TiNbGeSi$_{3}$ (C2), [100] axis strained uniaxially by -0.5% by DFT (PBEsol) => volume 14.4 Å³/atom
zinc-blende ZnS (F$\bar{4}$3m) by DFT-LDA => volume 18.6 Å³/atom; vs experimental value: volume = 19.78 Å³/atom (diffraction)
LiSc$_{2}$Ga$_{2}$ (P4/mbm), -2.4% isotropic strain within the (100) plane by PET-OMat-S (machine-learned potential) => volume 19.1 Å³/atom
Fe$_{2}$O$_{3}$ (R$\bar{3}$c), -3% isotropic strain within the (0001) plane by PET-OMat-S (machine-learned potential) => volume 10.3 Å³/atom; vs experimental value: unstrained Fe2O3 (R-3c): volume = 10.06 Å³/atom (diffraction)
Zn$_{2}$HfGeO$_{6}$ (R3) by DFT (PBE) => volume 10.9 Å³/atom
goethite (HFeO$_{2}$) (Pnma), [100] axis strained uniaxially by +1.5% by DFT (PBE) => volume 8.9 Å³/atom; vs experimental value: unstrained HFeO2 (Pnma): volume = 8.55 Å³/atom (298 K, diffraction)
alpha-Sr$_{2}$CrO$_{4}$ (I4/mmm) by MACE-MPA-0 (machine-learned potential) (remark: not the ground state) => volume 13.5 Å³/atom; vs experimental value: Sr2CrO4 (Pna21): volume = 14.80 Å³/atom (diffraction)
LiIn$_{5}$Te$_{8}$ (C2) by DFT (PBEsol) => volume 34.1 Å³/atom
Nb (Im$\bar{3}$m), at p = 4 GPa by SCAN => volume 17.4 Å³/atom; vs experimental value: Nb (Im-3m) at ambient pressure: volume = 18.56 Å³/atom (diffraction)
ordered Sc$_{0.25}$Al$_{0.75}$N (Pm$\bar{3}$m) by PET-OMat-S (machine-learned potential) => volume 9.4 Å³/atom
HfTaC$_{2}$ (P2/m), [100] axis strained uniaxially by +3.6% by DFT (PBE) => volume 12.1 Å³/atom
Cd$_{2}$HgTe$_{3}$ (C222$_{1}$) by DFT (PBE) => volume 36.4 Å³/atom
D03 Fe$_{3}$Ga by DFT (PBEsol) => volume 11.6 Å³/atom; vs experimental value: Fe3Ga (Pm-3m): volume = 12.67 Å³/atom (diffraction)
MnFe$_{3}$ (C2/m), [100] axis strained uniaxially by -0.75% by DFT-LDA => volume 9.7 Å³/atom
ZrCo$_{2}$ (Fd$\bar{3}$m) by PET-OMat-S (machine-learned potential) => volume 13.7 Å³/atom; vs experimental value: volume = 13.89 Å³/atom (diffraction)
3R-MoSSe by PET-OMAD-S+D3(BJ) (machine-learned potential) => volume 17.3 Å³/atom
Ni (Im-3m) by SCAN => volume 10.5 Å³/atom; vs experimental value: Ni (Fm-3m): volume = 10.94 Å³/atom (293 K, diffraction)
ordered GaSe$_{0.25}$S$_{0.75}$ (P3m1), -0.75% isotropic strain within the (0001) plane by PBE+D3(BJ) => volume 22.2 Å³/atom
Hf$_{2}$ZrNbO$_{8}$ (Pmm2) by PET-OMAD-S (machine-learned potential) => volume 10.8 Å³/atom
Cd2HgS2Se (P3m1) by DFT (PBE) => volume 27.5 Å³/atom
AuO$_{2}$ (Fm$\bar{3}$m) by MACE-MPA-0 (machine-learned potential) => volume 10.7 Å³/atom
ordered Ga$_{0.75}$Al$_{0.25}$N (Cm), [001] axis strained uniaxially by -2.4% by DFT (PBEsol) => volume 11.0 Å³/atom
In$_{2}$AlN$_{3}$ (P$\bar{3}$m1), at p = 8 GPa by r²SCAN+rVV10 => volume 10.7 Å³/atom
K$_{4}$PCl (P$\bar{6}$m2) by PET-MAD-S 1.6 (machine-learned potential) => volume 31.3 Å³/atom
Pb$_{2}$NbWO$_{6}$ (P4/mmm), at p = 8 GPa by PET-OMat-S (machine-learned potential) => volume 13.4 Å³/atom
Cs2PdF6 (Fm-3m) by SevenNet-0+D3(BJ) (machine-learned potential) => volume 20.2 Å³/atom; vs experimental value: volume = 20.25 Å³/atom (diffraction)
La$_{2}$CH$_{2}$ (I$\bar{4}$m2), at p = 2 GPa by DFT (PBEsol) => volume 23.6 Å³/atom
ordered WS$_{0.5}$Se$_{1.5}$ (P3m1) by PET-OMat-S+D3(BJ) (machine-learned potential) => volume 19.4 Å³/atom
ordered GaP$_{0.8}$As$_{0.2}$ (R3m) by GFN1-xTB (tight binding) => volume 22.8 Å³/atom
LiAuO (Fddd) by DFT (PBE) => volume 13.3 Å³/atom
ordered Ge$_{0.5}$Si$_{0.5}$O$_{2}$ (Cmmm), [100] axis strained uniaxially by +0.5% by vdW-DF-C09 => volume 8.8 Å³/atom
ordered In$_{0.2}$Ga$_{0.4}$Al$_{0.4}$N (Cm), [001] axis strained uniaxially by +1.6% by PET-OMat-S (machine-learned potential) => volume 12.1 Å³/atom